Simulation summary

Formula & Symmetry & System & lab value & Theory & Remark & Result \\
\hline
GeO8Si2Sn & P-4 & neutral antisite Sn on the Si sublattice, supercell size: 24 atoms & - & r2SCAN & - & calculated widest gap in the density of states around E_F 3.932 eV; calculated ε(lowest unoccupied) − ε(highest occupied) 3.932 eV \\
Cd2Hg3S6Zn & P3m1 & neutral S vacancy (site 5 of 6), supercell size: 48 atoms & - & r2SCAN+D4 & - & calculated widest gap in the density of states around E_F 0.810 eV; calculated ε(lowest unoccupied) − ε(highest occupied) 0.810 eV \\
AgAlMg2S4 & I-42m & Cu-for-Mg substitution, 1/10 substitution & - & DD-RSH-CAM & doubtful & calculated widest gap in the density of states around E_F 4.183 eV \\
BeTe8Zn7 & Amm2 & - & - & DD-RSH-CAM & - & calculated widest gap in the density of states around E_F 2.765 eV; calculated ε(lowest unoccupied) − ε(highest occupied) 2.765 eV \\
As5B3Ga3N & P2 & neutral N self-interstitial, supercell size: 24 atoms & - & HSE06 & - & calculated widest gap in the density of states around E_F 0.234 eV; calculated ε(lowest unoccupied) − ε(highest occupied) 0.000 eV \\
PtS3SeSn & Cm & - & - & HSE06+D3(BJ) & - & calculated widest gap in the density of states around E_F 1.298 eV; calculated ε(lowest unoccupied) − ε(highest occupied) 1.298 eV \\
hafnium trisulfide & P21/m & Ni-for-Hf substitution, 1/8 substitution & undoped HfS3 (ZrSe3 type, P21/m): optical gap 1.95 eV (diffuse reflectance spectroscopy) & HSE06 & doubtful & calculated widest gap in the density of states around E_F 0.880 eV \\
CdMgS2 & P-4m2 & neutral Cd vacancy, supercell size: 32 atoms & - & PBEsol & - & calculated widest gap in the density of states around E_F 1.985 eV; calculated ε(lowest unoccupied) − ε(highest occupied) 0.000 eV \\
GaInP2 & Cm & - & GaInP2 (alloy, F-43m): band gap 1.9 eV (295 K) & HSE06 & - & calculated widest gap in the density of states around E_F 1.845 eV; calculated ε(lowest unoccupied) − ε(highest occupied) 1.845 eV \\
GeSi11 & C222 & As-for-Ge substitution, 1/4 substitution & - & HSE06 & - & calculated widest gap in the density of states around E_F 1.022 eV; calculated ε(lowest unoccupied) − ε(highest occupied) 0.000 eV \\
BaO6RhTa & P312 & Cl-for-O substitution, Cl doping level: 16.7% & - & HSE06 & doubtful & calculated widest gap in the density of states around E_F 1.766 eV \\
ilmenite cadmium metastannate & - & Cu-for-Sn substitution, 1/8 substitution & undoped CdSnO3 (ilmenite, R-3): band gap 3.07 eV & r2SCAN & - & calculated widest gap in the density of states around E_F 0.729 eV; calculated ε(lowest unoccupied) − ε(highest occupied) 0.000 eV \\
Ca3MnO6Zn & R-3c & - & ordered moment 2.36 μB (for Mn, at 5 K, by neutron diffraction, on a powder) & DD-r2SCANH & not the ground state & calculated widest gap in the density of states around E_F 4.744 eV; calculated ε(lowest unoccupied) − ε(highest occupied) 4.744 eV; highest spin moment of any atom 2.759 μB \\
cubic BaZrO3 & Pm-3m & Li substituting for Zr, 1 in 8 & undoped BaZrO3 (perovskite, Pm-3m): band gap 5.0 eV (powder, optical spectroscopy) & r2SCAN+rVV10 & doubtful: the moment doesn't fit the electron count, so bands are partly filled on this k-mesh & calculated widest gap in the density of states around E_F 3.531 eV; calculated ε(lowest unoccupied) − ε(highest occupied) 0.000 eV \\
F12MnTa2 & - & atomically thin sheet & - & PBEsol & - & calculated widest gap in the density of states around E_F 2.723 eV; calculated ε(lowest unoccupied) − ε(highest occupied) 2.723 eV \\
B3 aluminum arsenide & - & Li-for-Al substitution, 1/16 substitution & undoped AlAs (F-43m): band gap 2.16 eV & PBEsol & doubtful: the moment doesn't fit the electron count, so bands are partly filled on this k-mesh & calculated widest gap in the density of states around E_F 1.247 eV; calculated ε(lowest unoccupied) − ε(highest occupied) 0.000 eV \\
Cd4S5TeZn2 & P3m1 & - & - & HSE06 & - & calculated widest gap in the density of states around E_F 1.197 eV; calculated ε(lowest unoccupied) − ε(highest occupied) 1.197 eV \\
AuGaMg2Se4 & I-42m & neutral Ga vacancy, supercell size: 32 atoms & - & SCAN0 & doubtful: the moment doesn't fit the electron count, so bands are partly filled on this k-mesh & calculated widest gap in the density of states around E_F 1.447 eV; calculated ε(lowest unoccupied) − ε(highest occupied) 0.000 eV; net spin magnetisation per cell 2 μB; highest spin moment of any atom 0.250 μB \\
HLiO7SrTa2 & Ama2 & Ru-for-Ta substitution (6-fold site), Ru doping level: 25% & - & r2SCAN & doubtful: the moment doesn't fit the electron count, so bands are partly filled on this k-mesh & calculated widest gap in the density of states around E_F 0.657 eV; calculated ε(lowest unoccupied) − ε(highest occupied) 0.000 eV \\
Br5CdCs3 & I4/mcm & Al-for-Cd substitution, 1/4 substitution & - & WC & - & calculated widest gap in the density of states around E_F 2.994 eV; calculated ε(lowest unoccupied) − ε(highest occupied) 0.000 eV \\
AcBLi2S4 & I-42m & Sr-for-Ac substitution, 1/4 substitution & - & HSE06 & - & calculated widest gap in the density of states around E_F 2.968 eV; calculated ε(lowest unoccupied) − ε(highest occupied) 0.000 eV \\
FeSi-type ruthenium monosilicide & P213 & - & band gap 0.26 eV (electrical transport) & HSE06 & - & calculated widest gap in the density of states around E_F 0.778 eV; calculated ε(lowest unoccupied) − ε(highest occupied) 0.778 eV \\
Cd8Se3Te5 & Cm & Zn-for-Cd substitution (site 5 of 5), 1/16 substitution & - & HSE06 & - & calculated widest gap in the density of states around E_F 1.380 eV; calculated ε(lowest unoccupied) − ε(highest occupied) 1.380 eV \\
Al5As4Ga3P4 & R3m & neutral P vacancy (site 3 of 4), supercell size: 48 atoms & - & HSE06 & - & calculated widest gap in the density of states around E_F 0.313 eV; calculated ε(lowest unoccupied) − ε(highest occupied) 0.000 eV \\